{"formula": "2H-PbI2", "sg": "P-3m1", "lab value": "band gap = 2.3 eV (hexagonal, 300 K, direct)", "xc": "HSE06", "calculated smallest direct gap [eV]": 2.93}
{"formula": "hexagonal AlAuHf", "sg": "P6̄m2", "xc": "r2SCAN", "mean atomic volume [Å³/atom]": 18.2}
{"formula": "MnS2", "sg": "Pnnm", "xc": "r2SCAN", "net magnetization [Bohr magnetons per atom]": 0.00}
{"formula": "monoclinic ZrCu₂Tl₂S₄", "sg": "C2/m", "xc": "r2SCAN", "net magnetization [Bohr magnetons per atom]": 0.00}
{"formula": "Pd2HgZn", "sg": "I4/mmm", "xc": "r2SCAN", "mass per unit volume [g/cm^3]": 12.57, "decomposition energy (negative if stable) [meV per atom]": 61, "E_coh [eV atom⁻¹]": 2.89, "total density of states (TDOS) at EF [per eV per atom]": 0.22}
{"formula": "tetragonal CuTiP", "sg": "P4/nmm", "xc": "r2SCAN", "mass per unit volume [g/cm^3]": 6.02, "E_coh [eV atom⁻¹]": 4.79, "total density of states (TDOS) at EF [per eV per atom]": 0.343}
{"formula": "tetragonal CuY₄S₃", "sg": "I4/mmm", "xc": "r2SCAN", "net magnetization [Bohr magnetons per atom]": 0.00}
{"formula": "orthorhombic BiBr₂F", "sg": "Immm", "xc": "an optimally tuned hybrid (PBE-based, with a spin-orbit correction)", "calculated difference between the minimum direct gap and the fundamental gap with the optimally tuned hybrid functional [eV]": 0.06}
{"formula": "PtZrSe4", "sg": "P-3m1", "xc": "HSE06", "calculated VBM–CBM gap [eV]": 0.36}
{"formula": "trigonal Lu₂SiBr₂", "sg": "P3̄m1", "xc": "HSE06", "calculated smallest direct gap [eV]": 0.88}
{"formula": "tetragonal VHfH₃", "sg": "P4/nmm", "xc": "r2SCAN", "net magnetization [Bohr magnetons per atom]": 0.00}
{"formula": "tetragonal Sn₂KBr₅", "sg": "I4/mcm", "xc": "r²SCAN+rVV10", "E_form [eV atom⁻¹]": -1.14}
{"formula": "tetragonal In₂ThLa₅", "sg": "P4/mmm", "xc": "r²SCAN+rVV10", "E_form [eV atom⁻¹]": -0.35}
{"formula": "InCl3", "sg": "C2/m", "xc": "optB86b-vdW", "calculated VBM–CBM gap [eV]": 3.31}
{"formula": "WO3", "sg": "Ima2", "lab value": "WO3 (P21/c): volume = 13.24 Å³/atom (diffraction)", "xc": "r2SCAN", "mean atomic volume [Å³/atom]": 13.6}
{"formula": "trigonal TlSbO₃", "sg": "P3̄1c", "xc": "optB86b-vdW", "E_form [eV atom⁻¹]": -1.33}